Simulation summary

crystal & space group & case & functional & result & measured \\
\hline
2H-MoTe$_{2}$ & - & - & LDA (VWN) & reciprocal of the direction-averaged inverse hole effective mass 1.480 m_0 & - \\
hexagonal FeTe & P6$_{3}$/mmc & (11$\bar{2}$0)-oriented surface, 8.0 Å slab & GGA-PBEsol & average nearest-neighbor distance 2.528 Å; slab thickness between the outermost nuclei 6.367 Å; shortest nearest-neighbor distance 2.491 Å & - \\
orthorhombic ordered GeS$_{0.5}$Se$_{0.5}$ & Pmc2$_{1}$ & - & rev-vdW-DF2 & cell volume per atom 22.2 A^3/atom & - \\
BiTaO4 & I41/amd & - & revPBE & computed smallest direct gap 3.466 eV & BiTaO4 (P-1): band gap 2.77 eV (powder, UV-visible diffuse reflectance) \\